First-principles data

1. D0c AlPt3: PBEsol near-Fermi-level density of states (DOS, window half-width ≈ 0.2 eV) 0.491 states/eV per atom, energy relative to the P4/mbm phase 1.61 meV per atom
2. SnZrPb2O6 (P4/mmm): PBE elastic stiffness constant C33 271.0 GPa, elastic stiffness constant C44 69.86 GPa, Poisson's ratio (Voigt–Reuss–Hill average) 0.282, aggregate compressional wave velocity VP 5.547 km/s, isotropic aggregate VS 3.056 km/s, elastic Debye temperature θD 417.5 K
3. TaPb2ScO6 (Amm2): vdW-DF (remark: doubtful) CBM effective mass 0.44 m₀
4. zincblende InP, biaxially strained by -2% in the (001) plane: GW (G₀W₀@PBE) computed lowest direct band-gap energy E_dir 0.939 eV [experimental value: InP (F-43m): band gap 1.3 eV (p-type)]
5. CuPt-ordered GaP0.5As0.5: PBE cell parameter a 3.976 angstrom, c 19.49 angstrom, mass per unit volume 4.579 g/cc, avg. NN distance rNN 2.411 angstrom, shortest P–X distance (X in the first shell) 2.386 angstrom, distance from P to its farthest first-shell neighbor 2.419 angstrom
6. Au2Hf (I4/mmm): LDA (remark: doubtful: it includes the strain energy of another functional's geometry) ΔHf -0.60 eV atom⁻¹
7. NiCl2 (Fm-3m): r2SCAN average Fermi velocity 1.576 10⁵ m/s, maximum atom-resolved spin moment 1.464 Bohr magnetons [experimental value: NiCl2 (R-3m): ordered moment 2.11 μB (for Ni)]
8. InS (Fm-3m), pressure: 1 GPa: revTPSS near-Fermi-level density of states (DOS, window half-width ≈ 0.2 eV) 0.488 states/eV per atom
9. W (Im-3m): LDA elastic stiffness constant C44 146.0 GPa, Poisson's ratio (Voigt–Reuss–Hill average) 0.302, aggregate compressional wave velocity VP 5.290 km/s, isotropic aggregate VS 2.818 km/s, elastic Debye temperature θD 376.8 K [experimental value: C44 152.7 GPa (single crystal, 293 K, ultrasonic), Poisson's ratio 0.284 (bcc, 293 K), longitudinal speed of sound 5174 m/s, transverse speed of sound 2887 m/s, or 2.887 km/s (293 K, annealed), Debye temperature 310 K (bcc, 298 K)]
10. ZnS (P63/mmc): SevenNet-l3i5 (machine-learned potential) ΔHf -0.52 eV atom⁻¹ [experimental value: ZnS (F-43m): formation enthalpy -205.98 kJ/mol (298 K, more stable of two crystalline forms)]
11. AlGa4In2N7 (Imm2): PET-OMat-S+D3(BJ) (machine-learned potential) elastic Debye temperature θD 541.9 K
12. BiIn (P4/nmm): r2SCAN near-Fermi-level density of states (DOS, window half-width ≈ 0.2 eV) 0.222 states/eV per atom, average Fermi velocity 6.183 10⁵ m/s
13. InCuSi (I4mm): r2SCAN+rVV10 near-Fermi-level density of states (DOS, window half-width ≈ 0.2 eV) 0.392 states/eV per atom, average Fermi velocity 10.70 10⁵ m/s
14. LaNaCs2Cl6 (P4/mmm), pressure: 8 GPa: MACE-MPA-0 (machine-learned potential) volume per atom 27.5 Å3/atom
15. Ni2NBr (P-6m2): r2SCAN (remark: doubtful) ΔHf 0.43 eV atom⁻¹
16. LiBiHf2O6 (I-42m), at 8 GPa: PBEsol cell parameter a 5.497 angstrom, c 8.080 angstrom, mass per unit volume 9.097 g/cc, avg. NN distance rNN 2.107 angstrom, shortest Bi–X distance (X in the first shell) 2.382 angstrom, distance from Bi to its farthest first-shell neighbor 2.382 angstrom
17. NbSnTe4, sheet: RPBE near-Fermi-level density of states (DOS, window half-width ≈ 0.2 eV) 0.377 states/eV per atom
18. ReMoS4, 2D sheet: r2SCAN E_vac − EF 4.53 eV
19. NbTa2Hf2C5 (R-3m), (0001)-plane biaxial strain: +2%, cell clamped out of plane: SevenNet-l3i5 (machine-learned potential) strain energy 18.22 meV per atom, mean in-plane stress (negative in compression) 11.91 GPa
20. Sb2S3, 2D sheet: LDA valence band maximum below the vacuum level 5.48 eV
21. FeAsCl (Pmn21), at 7.5 GPa: PBE softest optical mode frequency at q = 0 (negative if unstable) 137.0 cm-1
22. SnHfS4 (P21/m): PBEsol volume per atom 20.3 Å3/atom
23. ordered ReS0.25Te1.75 (P3m1): LDA computed band gap 0.00 eV
24. Ga3InSc2N6 (Amm2): LDA CBM effective mass 0.13 m₀